With DFT (LDA), we obtain for CaCO3 (Ama2) (at 2.5 GPa) an average volume per atom of 10.9 Å3/atom. Measurements on CaCO3 (Ama2) at ambient pressure find a volume of 12.22 Å³/atom (diffraction).

Calculations on RuCoAl2 (P4/mmm, No. 123) with DFT-r2SCAN yield an average volume per atom of 12.4 Å3/atom.

With EAM (force field), we obtain for Fe2CoPdNi4 (C2/m) (+0.75% uniaxial strain along [010]) an average volume per atom of 11.7 Å3/atom.

With DFT (LDA), we obtain for Ru3Co (Cmmm, No. 65) an average volume per atom of 12.9 Å3/atom.